First-principles data

Q: What does GGA-PBEsol give for vacancy-ordered double perovskite rubidium hexachlorostannate(IV)?
A: The formation energy per atom is -1.56 eV/atom.
Experiment gives it a formation enthalpy of -1529 kJ/mol, or -1.761 eV/atom (single crystal, 298 K).

Q: What does r²SCAN give for AlB2N3 (Cmc21) (at 8 GPa)?
A: The frequency of the lowest Γ-point optical mode (negative values denote imaginary frequencies) is 218.8 cm⁻¹, the average κ_L at 300 K is 134.9 W m⁻¹ K⁻¹ and the directionally averaged lattice thermal conductivity at 300 K without isotope scattering is 141.8 W m⁻¹ K⁻¹.

Q: What does HSE give for Ca2Mg2Au4AlGa (C222) (-4.5% biaxial strain in the (010) plane)?
A: The calculated band gap is 0.00 eV.

Q: What does HSE give for SiGe2 (Imm2)?
A: The calculated band gap is 1.05 eV.

Task: estimate the HSE result for Sc2NbSi2 (P4/mbm).
Answer: calculated band gap 0.00 eV

Q: What does B3LYP give for stannite-type Cu2ZnSiTe4 (+0.75% uniaxial strain along [110])?
A: The calculated band gap is 1.22 eV.
When unstrained Cu2ZnSiTe4 (stannite, I-42m) is measured, the band gap is 1.47 eV (300 K, direct).

Q: What does PET-OMat-S (machine-learned potential) give for InGa4AsSb4 (R3m) (remark: metallic, and in good metals electrons carry most of the heat; the lattice part leaves out scattering by electrons, so may be too high)?
A: The frequency of the lowest Γ-point optical mode (negative values denote imaginary frequencies) is 28.71 cm⁻¹, the average κ_L at 300 K is 6.632 W m⁻¹ K⁻¹, the lattice thermal conductivity perpendicular to the c axis at 300 K is 7.655 W m⁻¹ K⁻¹ and the directionally averaged lattice thermal conductivity at 300 K without isotope scattering is 6.696 W m⁻¹ K⁻¹.

Q: What does HSE give for ScPdCuSn (F-43m)?
A: The bulk modulus is 120 GPa.

Q: What does GGA-PBEsol give for Sc2B3C (Imm2)?
A: The formation energy per atom is -0.83 eV/atom.

Q: What does HSE give for Sr2ZnO3 (Immm)?
A: The average volume per atom is 14.9 Å^3/atom.

Task: estimate the DFT-LDA result for magnesium boronitride (Mg3BN3) (P4/mmm) (at 5 GPa) (remark: without LO-TO splitting).
Answer: top zone-centre optical mode 1795 cm⁻¹

Task: estimate the GGA-PBEsol result for RbNa2BiBr6 (R3).
Answer: second-order elastic constant C13 10.49 GPa, second-order elastic constant C33 19.70 GPa, second-order elastic constant C44 5.91 GPa, VRH Poisson's ratio 0.348, v_L (polycrystal) 2.272 km/s and aggregate shear-wave velocity V_S 1.097 km/s

Q: What does r²SCAN give for TaWMo2C4 (Pmm2)?
A: The near-Fermi-level density of states (DOS, window half-width ≈ 0.2 eV) is 0.373 states/eV per atom.

Task: estimate the r²SCAN result for CsBC (P-6m2).
Answer: formation energy per atom 0.74 eV/atom

Q: What does r²SCAN give for Ti2FeIr2PdAl2 (P-4m2) (-2% biaxial strain in the (001) plane)?
A: The calculated band gap is 0.00 eV.

Task: estimate the DFT-LDA result for barium silicofluoride (BaSiF6) (R-3m) (+2% uniaxial strain along [0001]) (remark: without LO-TO splitting).
Answer: top zone-centre optical mode 725 cm⁻¹

Task: estimate the rigid-ion Morse (force field) result for Ba4Si3GeO12 (P1).
Answer: average volume per atom 16.8 Å^3/atom

Task: estimate the r2SCAN+D3(BJ) result for Zr2SSeTe2 (P3m1) (at 1.5 GPa).
Answer: average volume per atom 26.3 Å^3/atom

Task: estimate the PBEsol+DMFT result for ThCr2Si2-type BaRh2As2 (I4/mmm).
Answer: maximum dynamically screened moment of a d shell in the paramagnetic state 0.088 μ_B, max. instantaneous d moment 1.211 μ_B and mass enhancement factor 1.077

Task: estimate the r²SCAN result for Ti2NiGa (P4/mmm) (on the lattice of Sc2NiGa).
Answer: product of resistivity and electron mean free path, averaged over directions 13.77 10⁻¹⁶ Ω m², basal-plane resistivity scaling figure of merit (ρ_0λ) 11.79 10⁻¹⁶ Ω m² and out-of-plane (c-axis) ρλ product 20.69 10⁻¹⁶ Ω m²

Task: estimate the DFT-LDA result for Mo3Co (Pm-3n).
Answer: magnetic moment per atom 0.23 μ_B/atom

Q: What does RS-DDH give for ordered ZnSe0.5Te0.5 (P3m1)?
A: The calculated minimum direct band gap is 1.459 eV.
In experiments on ZnSe0.5Te0.5 (alloy, F-43m), the band gap is 2.3 eV.

Q: What does GFN1-xTB (tight binding) give for aluminium arsenide (AlAs) (at 1.5 GPa)?
A: The average volume per atom is 21.3 Å^3/atom.
Experiment gives AlAs (F-43m) at ambient pressure a volume of 22.67 Å³/atom (diffraction).

Task: estimate the r2SCAN+D3(BJ) result for Al2NP (Pmc21).
Answer: electron band mass 0.26 mₑ

Q: What does r²SCAN give for HfTiAu2 (P4mm) (-1.5% biaxial strain in the (001) plane)?
A: The frequency of the lowest Γ-point optical mode (negative values denote imaginary frequencies) is 99.35 cm⁻¹.

Q: What does r²SCAN give for LiFeCl4 (I-4)?
A: The harmonic mean of the directional hole effective masses is 1.832 mₑ and the maximum spin magnetic moment on a single atom is 3.897 μ_B.

Q: What does GGA-PBEsol give for HfZrW2Ge2 (I4mm)?
A: The average volume per atom is 17.3 Å^3/atom.

Task: estimate the GGA-PBEsol result for Al3GaPAs2Sb (P1).
Answer: average volume per atom 23.6 Å^3/atom

Q: What does HSE give for In2GaN3 (I-4m2)?
A: The calculated minimum direct band gap is 1.006 eV.

Q: What does optPBE-vdW give for Ga2BNP2 (Cm)?
A: The average volume per atom is 14.6 Å^3/atom.

Task: estimate the rSCAN result for ZrV2N (P4/nmm) (remark: doubtful: it includes the strain energy of another functional's geometry).
Answer: formation energy per atom -1.00 eV/atom

Task: estimate the GGA-PBEsol result for Al2SSe2 (Imm2).
Answer: electron band mass 0.37 mₑ